Crystal	Space group	Method	Remark	Result	lab value
Rb<sub>6</sub>BrCl<sub>2</sub>F<sub>3</sub>	C2/m	HSE06	-	calculated minimum vertical gap between the valence and conduction bands 5.69 eV; calculated band gap with SOC 5.62 eV	-
BaH<sub>2</sub>TeO<sub>2</sub>F<sub>4</sub>	Pmn2<sub>1</sub>	HSE06	-	calculated minimum vertical gap between the valence and conduction bands 6.45 eV; calculated band gap with SOC 6.19 eV; calculated E<sub>g</sub>^dir (with SOC) 6.22 eV	optical gap 5.9 eV
UCeRb<sub>2</sub>O<sub>6</sub>	Fm-3m	r2SCAN	-	calculated minimum vertical gap between the valence and conduction bands 2.08 eV; calculated band gap with SOC 1.60 eV	-
Na<sub>4</sub>LuC<sub>3</sub>O<sub>9</sub>F	Cc	HSE06	-	calculated minimum vertical gap between the valence and conduction bands 6.61 eV; calculated band gap with SOC 6.59 eV	-
RhMnLi<sub>2</sub>O<sub>6</sub>	C2	HSE06	-	calculated minimum vertical gap between the valence and conduction bands 1.59 eV	-
orthorhombic gallium ferrite	Pna2<sub>1</sub>	HSE06	-	calculated minimum vertical gap between the valence and conduction bands 3.85 eV	FeGaO3 (rhombohedral, R3c): band gap 2.26 eV (film, nanostructure, UV-vis absorption)
ZrTl<sub>4</sub>S<sub>4</sub>	P-1	r2SCAN+rVV10	-	calculated minimum vertical gap between the valence and conduction bands 1.84 eV; calculated band gap with SOC 1.66 eV	-
MoO<sub>2</sub>IBr	Cc	HSE06	-	calculated minimum vertical gap between the valence and conduction bands 1.01 eV; calculated band gap with SOC 0.74 eV; calculated E<sub>g</sub>^dir (with SOC) 0.88 eV	-
Rb3Nd2AcSe6	C2/m	HSE06	4f levels left out	calculated minimum vertical gap between the valence and conduction bands 3.18 eV; calculated band gap with SOC 2.71 eV; calculated E<sub>g</sub>^dir (with SOC) 3.11 eV	-
SmNdCl<sub>3</sub>	C2/m	HSE06	4f levels left out	calculated minimum vertical gap between the valence and conduction bands 1.15 eV	-
C<sub>14</sub>H<sub>14</sub>N<sub>4</sub>O<sub>2</sub>	P-1	HSE06	-	calculated minimum vertical gap between the valence and conduction bands 4.84 eV; calculated band gap with SOC 4.84 eV	-
AgLa<sub>2</sub>F<sub>8</sub>	C2/m	HSE06	-	calculated minimum vertical gap between the valence and conduction bands 3.18 eV	-
thallium tantalum selenide (Tl<sub>3</sub>TaSe<sub>4</sub>)	I-43m	HSE06	-	calculated minimum vertical gap between the valence and conduction bands 2.78 eV; calculated band gap with SOC 2.35 eV; calculated E<sub>g</sub>^dir (with SOC) 2.46 eV	-
ReCs<sub>3</sub>Cl<sub>8</sub>	P6<sub>3</sub>mc	r2SCAN+rVV10	-	calculated minimum vertical gap between the valence and conduction bands 0.18 eV; calculated band gap with SOC 0.06 eV	-
Tl<sub>4</sub>SeIF	P2<sub>1</sub>/m	r2SCAN+rVV10	-	calculated minimum vertical gap between the valence and conduction bands 1.60 eV; calculated band gap with SOC 1.03 eV	-
BaGeS3	P21/c	HSE06	-	calculated minimum vertical gap between the valence and conduction bands 3.62 eV; calculated band gap with SOC 3.46 eV	-
CoCaTeO<sub>5</sub>	C2/c	r2SCAN+U	-	calculated minimum vertical gap between the valence and conduction bands 1.94 eV; calculated band gap with SOC 1.91 eV	-
PuO<sub>2</sub>H	P2<sub>1</sub>/m	HSE06	-	calculated minimum vertical gap between the valence and conduction bands 2.91 eV	-
AuLaSrS<sub>3</sub>	Cmcm	HSE06	-	calculated minimum vertical gap between the valence and conduction bands 2.52 eV; calculated band gap with SOC 2.46 eV; calculated E<sub>g</sub>^dir (with SOC) 2.46 eV	-
AgOsF6	R-3	HSE06	-	calculated minimum vertical gap between the valence and conduction bands 3.02 eV	-
CsTmSeO<sub>3</sub>Cl<sub>2</sub>	P2<sub>1</sub>/c	HSE06	4f levels left out	calculated minimum vertical gap between the valence and conduction bands 6.03 eV	-
HfCu<sub>2</sub>Te<sub>2</sub>S	C2/m	HSE06	-	calculated minimum vertical gap between the valence and conduction bands 0.75 eV; calculated band gap with SOC 0.31 eV; calculated E<sub>g</sub>^dir (with SOC) 0.67 eV	-
Zn<sub>2</sub>MgCl<sub>6</sub>	Ibam	HSE06	-	calculated minimum vertical gap between the valence and conduction bands 6.04 eV; calculated band gap with SOC 6.00 eV	-
C2H5NaO6P2Zn	P21/c	HSE06	-	calculated minimum vertical gap between the valence and conduction bands 6.75 eV; calculated band gap with SOC 6.58 eV	-
RhLiK<sub>2</sub>Cl<sub>6</sub>	P-3m1	HSE06	-	calculated minimum vertical gap between the valence and conduction bands 3.34 eV; calculated band gap with SOC 3.28 eV	-
Ac<sub>2</sub>SiBr<sub>2</sub>	P-3m1	HSE06	-	calculated minimum vertical gap between the valence and conduction bands 0.88 eV; calculated band gap with SOC 0.80 eV; calculated E<sub>g</sub>^dir (with SOC) 0.80 eV	-
C13H13O5PW	P-1	HSE06	-	calculated minimum vertical gap between the valence and conduction bands 3.74 eV; calculated band gap with SOC 3.69 eV; calculated E<sub>g</sub>^dir (with SOC) 3.69 eV	-
PuThO<sub>4</sub>	R-3m	HSE06	-	calculated minimum vertical gap between the valence and conduction bands 3.30 eV	-
VNb<sub>2</sub>Li<sub>3</sub>O<sub>6</sub>	C2/m	r2SCAN+U	-	calculated minimum vertical gap between the valence and conduction bands 0.66 eV	-
Sr3N2	Ia-3	HSE06	-	calculated minimum vertical gap between the valence and conduction bands 1.21 eV; calculated band gap with SOC 1.19 eV	-
Na2FeAtO6	P21/c	HSE06	-	calculated minimum vertical gap between the valence and conduction bands 1.34 eV; calculated band gap with SOC 1.36 eV	-
CsNH<sub>2</sub>	P1	HSE06	-	calculated minimum vertical gap between the valence and conduction bands 3.23 eV; calculated band gap with SOC 3.11 eV	-